Calculated properties

Compound, Space group, System, Method, Remark, Result, measured
HgSO4 (mercuric sulfate), Pmn21, "indium substituting for mercury, 12.5% In-doped", PBEsol, doubtful: the result may have an error that comes from the set-up or the analysis, calculated widest band gap in the vicinity of the Fermi level 1.315 eV, "undoped HgSO4 (Pmn21): band gap 4.13 eV (298 K, UV-Vis-NIR transmittance)"
(100)-oriented NRuTa surface, P4/nmm, film thickness 4.5 Å, PBE, -, γ_surf 2.7 J/m^2, -
ordered Sb2Se0.5Te2.5, P-1, "germanium substituting for antimony (next to 2 Se and 4 Te), substitution level 1/12", LAK, doubtful: it includes the strain energy of another functional's geometry, substitution energy E_sub 0.5 eV, -
In3Ga2P3As2, Imm2, -, SevenNet-0 (machine-learned potential), -, V/N 25 Å³ per atom, -
In3P2Sb, Imm2, -, PBE, -, a 4.366 Å; b-axis lattice constant 13.11 Å; unit cell dimension c 6.178 Å; ρ 4.960 g/cc; mean nearest-neighbour (NN) spacing 2.626 Å; minimum atomic pair distance r_min 2.588 Å, -
Hf3O8W, P-4m2, -, PBEsol, -, a 3.555 Å; unit cell dimension c 10.05 Å; ρ 11.08 g/cc; mean nearest-neighbour (NN) spacing 2.073 Å; avg. distance from Hf to its 8 NNs 2.196 Å, -
ordered Sn0.5Si0.5O2, C2221, -, MACE-MPA-0+D3(BJ) (machine-learned potential), -, V/N 16 Å³ per atom, -
(11-20)-oriented C2K2Pd surface, P-3m1, film thickness 5.2 Å, PBE, -, electron affinity 0.8 eV, -
IrNiSi2, Pmc21, "(010) surface, 6.0 Å film", PBE, -, density of states N(E) averaged over approximately E_F ± 0.2 eV 0.622 states/eV per atom, -
GaS (gallium(II) sulfide), R-3m, "2D slab, 1 monolayer", r2SCAN+D3(BJ), -, electron affinity 3.5 eV, -
Cu2ZrP2, P-3m1, "(0001) surface, 18.3 Å film", PBEsol, -, density of states N(E) averaged over approximately E_F ± 0.2 eV 0.167 states/eV per atom, -
CrMo2O12W, P4, -, PBEsol, -, V/N 13 Å³ per atom, -
(11-20)-oriented ordered Ga0.5In0.5As0.5Sb0.5 surface, R3m, film thickness 4.3 Å, PET-MAD-S 1.6+D3(BJ) (machine-learned potential), -, γ_surf 0.6 J/m^2, -
AsRuSb, Pmn21, "manganese substituting for ruthenium, 12.5% Mn-doped, at a (010) biaxial strain of -1% (ordered structure's axes)", PBE, -, a 3.092 Å; b-axis lattice constant 6.534 Å; unit cell dimension c 5.693 Å; average distance from the dopant site to its 6 nearest neighbors 2.574 Å; relative variation of the volume per atom 0.086 %, -
ordered Ge0.25Si0.75O2, Immm, "neutral silicon vacancy (site 1 of 2), supercell size: 36 atoms", PBE, doubtful, total spin magnetic moment of the cell 0.273 μB; maximum atom-resolved spin moment 0.035 μB, -
alpha-titanium(III) chloride, R-3, "tin substituting for titanium, 25% Sn-doped", r2SCAN+D3(BJ), -, density of states N(E) averaged over approximately E_F ± 0.4 eV 0.276 states/eV per atom; spin polarization around the Fermi energy 66.05 %; total spin magnetic moment of the cell 2 μB; maximum atom-resolved spin moment 0.900 μB, -
HfN3TiZr, P3m1, "neutral hafnium vacancy, supercell size: 24 atoms", PBE, -, density of states N(E) averaged over approximately E_F ± 0.4 eV 0.325 states/eV per atom, -
MgScAlO4, R3m, "Sn substituting for Al, under +0.5% of biaxial strain in the (0001) plane (on the ordered crystal's own axes), 1 in 4", r²SCAN, -, calculated widest band gap in the vicinity of the Fermi level 3.001 eV; calculated energy separation between the highest filled and lowest empty states 0.000 eV, -
(11-20)-oriented ordered In0.5Al0.5N surface, P3m1, film thickness 6.7 Å, MACE-MPA-0 (machine-learned potential), -, γ_surf 1.3 J/m^2, -
AsIn3PSb, Cm, -, PBEsol, -, bulk modulus B_0 54 GPa, -
hexagonal Laves phase Al2Hf, -, "zirconium substituting for hafnium, substitution level 1/12", MS2, -, density of states N(E) averaged over approximately E_F ± 0.4 eV 0.344 states/eV per atom, -
(110)-oriented FeSbV surface, F-43m, film thickness 10.2 Å, LDA, doubtful, electron work function 4.6 eV, -
S4TaW, P-3m1, "neutral sulfur vacancy (site 1 of 4), supercell size: 36 atoms", vdW-DF-cx, -, density of states N(E) averaged over approximately E_F ± 0.4 eV 0.282 states/eV per atom, -
(11-20)-oriented GaHf surface, P-6m2, film thickness 6.2 Å, RPBE, -, electron work function 3.1 eV, -
(11-20)-oriented ordered Ta0.5Nb0.5C surface, R-3m, film thickness 9.5 Å, optB86b-vdW, -, electron work function 4.2 eV, -
(010)-oriented SiWZr surface, Ima2, film thickness 12.5 Å, PBEsol, -, density of states N(E) averaged over approximately E_F ± 0.2 eV 0.789 states/eV per atom, -
PtS2Se2Sn, Pm, -, GLLB-SC, -, calculated minimum direct energy gap 0.814 eV, -
ZnSiO3 (zinc metasilicate), C2/m, "(100) surface, film thickness 11.8 Å", LDA, -, valence band maximum below the vacuum level 6.8 eV, -
GeHfO8TiZr, P2, -, MACE-MPA-0 (machine-learned potential), -, V/N 13 Å³ per atom, -
MgCd4HgS6, Cm, -, AM05, -, ΔH_f -0.7 eV per atom, -
Li2AgCd, F-43m, "(100) surface, 6.9 Å film", PBE+D3, doubtful: it includes the strain energy of another functional's geometry, γ_surf 1.1 J/m^2, -
ordered LiInSe0.5S1.5, C2, "phosphorus substituting for sulfur (site 2 of 2), 8.33% P-doped", LDA, -, calculated widest band gap in the vicinity of the Fermi level 1.148 eV; calculated energy separation between the highest filled and lowest empty states 0.057 eV, -